Calculated properties

GGA-PBEsol predicts that CaKNbO6Pb in F-43m has a mean electron mass of 0.29 electron masses.
DFT-LDA gives IrMo3O8 in R-3 (-2.4% biaxial strain in the (0001) plane, other dimensions held) a net moment of 0.23 μB per atom.
Measurements on OZr3 (P6322) find a = 5.617, c = 5.185 Å (powder, doped, neutron diffraction). GGA-PBE gives OZr3 in P6322 a lattice constant a of 5.652 Å, a lattice constant c of 5.216 Å, a density of 6.667 g/cm³ and a mean distance to the nearest neighbour of 2.277 Å.
GGA-PBE gives LiNaO6Ta2 in P4/mmm (remark: without LO-TO splitting) a top optical phonon of 891 cm⁻¹.
EAM (force field) predicts that Al2Pt in P-3m1 (remark: doubtful: it relaxed to a cell whose proportions differ from the given one's by over 8%; without LO-TO splitting) has a top optical phonon of 297 cm⁻¹.
MACE-MPA-0+D3(BJ) (machine-learned potential) gives Ca3SeSi in Imma (-2% biaxial strain in the (001) plane) an energy relative to the unstrained cell of 3.286 meV/atom and a mean in-plane stress, positive in tension of -0.951 GPa.
GGA-PBEsol predicts that RuCo2NiSi8 in P2/m (+1% biaxial strain in the (001) plane, other dimensions held) has a mean distance to the nearest neighbour of 2.321 Å, a shortest distance from Co to its first shell of neighbours of 2.278 Å and a longest distance from Co to its first shell of neighbours of 2.350 Å.
GW (G₀W₀@LDA) gives InGaS2 in R3m a calculated band gap of 1.84 eV.
DFT-LDA predicts that Fe2SeTe in P4mm (-3.6% biaxial strain in the (001) plane) has a calculated band gap of 0.00 eV.
PBE+D3(BJ) gives Bi2SeTe2 in R-3m (-1% biaxial strain in the (0001) plane) a strain normal to the (0001) plane of 1.128 %.
mBJ predicts that GeO8Si2W in Pm has a calculated band gap of 0.00 eV.
GGA-PBE gives alpha-Li3N (remark: without LO-TO splitting) a top optical phonon of 667 cm⁻¹.
GGA-PBEsol gives InO3Sc in P3m1 (+1.2% biaxial strain in the (11-20) plane) (remark: doubtful) a hole mass (harmonic mean over directions) of 1.271 m_e.
GGA-PBE predicts that Ag4In in Ccce has a density of states within about 0.2 eV of the Fermi level of 0.278 states/eV per atom.
GGA-PBE gives CuMgO2 in P-6m2 an energy of formation of -1.59 eV per atom.
When MgGeO3 (C2/c) is measured, the volume is 10.88 Å³/atom (293 K, diffraction). PET-MAD-S 1.6 (machine-learned potential) predicts that clinopyroxene MgGeO3 in C2/c has a volume of 10.9 Å³ per atom.
r²SCAN predicts that AgAu in Pm-3m (remark: doubtful) has a mean Fermi velocity of 12.23 10⁵ m/s.
MACE-MPA-0 (machine-learned potential) predicts that HfZr2Se6 in Immm has a volume of 23.2 Å³ per atom.
r²SCAN gives Al4CoPtRh2 in Cmmm an energy of formation of -0.99 eV per atom.
GGA-PBE gives SrCaRu2O6 in P4/mmm a density of 5.755 g/cm³, a mean distance to the nearest neighbour of 2.133 Å, a lattice constant a of 5.584 Å, a lattice constant c of 3.941 Å and a mean distance from the Ru site to its 6 nearest neighbours of 1.973 Å.
PET-OMAD-S (machine-learned potential) predicts that AlAs6Ga2In3 in P31m has an energy of formation of -0.25 eV per atom.
GGA-PBEsol gives GeSi in P21/m a hole mass (harmonic mean over directions) of 0.144 m_e.
PET-MAD-S 1.6 (machine-learned potential) gives HfMoN2 in P-3m1 (+2% biaxial strain in the (11-20) plane) an energy relative to the unstrained cell of 14.64 meV/atom and a mean in-plane stress, positive in tension of 10.66 GPa.
PET-OMat-S+D3(BJ) (machine-learned potential) gives Cs6SnTe6Zn in Cm a lowest optical phonon at the zone centre (negative if imaginary) of 21.05 cm⁻¹.